## lanthanum digermanide in P6/mmm, No. 191
PET-OMat-S (machine-learned potential) results
remark: without LO-TO splitting
top zone-centre optical mode: 180 cm-1

## ordered HgS0.5Se0.5 in Amm2, No. 38
SevenNet-l3i5 (machine-learned potential) results
remark: doubtful: it includes the strain energy of another functional's geometry
E_f: 0.06 eV per atom

## C6Si5Sn in P3m1, No. 156, biaxially strained by -4.5% in the (0001) plane
DFT-PBE results
remark: doubtful: the gap is so narrow that the bands may be crossed or inverted
calculated E_g (direct): 1.442 eV

## Pt3Pd5Si4 in P3m1
MACE-MPA-0 (machine-learned potential) results
volume per atom: 15.4 A^3/atom

## ordered Na0.5Li0.5GeTaO5 in C2, No. 5, at 2 GPa
PET-OMAD-S (machine-learned potential) results
volume per atom: 12.1 A^3/atom

## CGe3SnTa3 in Cm, No. 8
DFT-r2SCAN results
E_f: 0.06 eV per atom

## Ba3LiO6V in R-3c, No. 167
PBE+U results
magnetic moment per atom: 0.00 μ_B/atom

## 1T-tungsten ditelluride
rVV10 results
volume per atom: 26.8 A^3/atom

## Ag3Al in Fm-3m, No. 225
SevenNet-l3i5 (machine-learned potential) results
volume per atom: 17.3 A^3/atom

## ordered Ge0.25Si0.75 in Fmm2, No. 42
DFT-PBE results
volume per atom: 22.4 A^3/atom

## ordered CdS0.5Se0.5 in Cm, No. 8
RPBE results
average electron effective mass: 0.10 m_0

## HfSn3O8 in Pmmm
DFT-PBEsol results
ρ_calc: 8.405 g/cm³
average nearest-neighbour interatomic distance: 2.184 Å
unit-cell parameter a: 3.547 Å
lattice constant b: 5.078 Å
c lattice constant: 7.269 Å
avg. NN distance at the Sn site (8 neighbors): 2.201 Å

## InAl2As3 in P3m1, +2.4% uniaxial strain along [0001]
DFT (LDA) results
calculated E_g (direct): 0.623 eV

## Zr2SnPtS8 in C2/m, +1.2% biaxial strain in the (100) plane
GFN1-xTB (tight binding) results
strain energy: 1.025 meV/atom
avg. in-plane stress (+ = tension): 0.688 GPa

## ordered ZrS0.5Se1.5, ultrathin sheet
DFT-PBEsol results
remark: doubtful
average electron effective mass: 0.36 m_0

## F4MnNi in Cmmm, No. 65, biaxially strained by +1.5% in the (100) plane
DFT-PBEsol results
volume per atom: 12.0 A^3/atom

## MnCoP in P-62m, +2.4% biaxial strain in the (0001) plane
DFT-PBE results
near-Fermi-level density of states (DOS, window half-width ≈ 0.2 eV): 0.534 states/eV per atom
spin polarization near the Fermi level: -60.58 %
largest on-site spin moment: 2.768 μB
strain energy: 13.67 meV/atom
avg. in-plane stress (+ = tension): 7.685 GPa

## hexagonal boron nitride, (0001)-plane biaxial strain: +2%, cell clamped out of plane
HSE06@PBE results
calculated E_g (direct): 4.659 eV
experiment: BN (hexagonal (layered), P63/mmc): smallest direct gap = 6.42 eV (film, 300 K, photocurrent excitation spectroscopy)

## PtS4Zr in P2/m, No. 10, biaxially strained by -2% in the (100) plane
PBE+D3(BJ) results
unit-cell parameter a: 5.701 Å
lattice constant b: 3.537 Å
c lattice constant: 5.711 Å
ρ_calc: 5.987 g/cm³
average nearest-neighbour interatomic distance: 2.444 Å
minimum first-shell coordination distance d_min of S: 2.414 Å

## ordered Mg0.25Cd0.25Zn0.5O in P1, No. 1, ordered P1 structure with 60% unlike-atom pairs
SevenNet-l3i5 (machine-learned potential) results
volume per atom: 13.4 A^3/atom

## CaC2-type barium peroxide
optB88-vdW results
calculated E_g (direct): 2.474 eV

## BaPtSn in P-6m2, No. 187
DFT-PBEsol results
ρλ along the c-axis: 13.04 10⁻¹⁶ Ω m²

## BMo2PW2 in P21, No. 4
DFT-PBEsol results
E_f: -0.15 eV per atom

## Al3Ni2 in R-3m, No. 166
DFT-PBEsol results
near-Fermi-level density of states (DOS, window half-width ≈ 0.2 eV): 0.627 states/eV per atom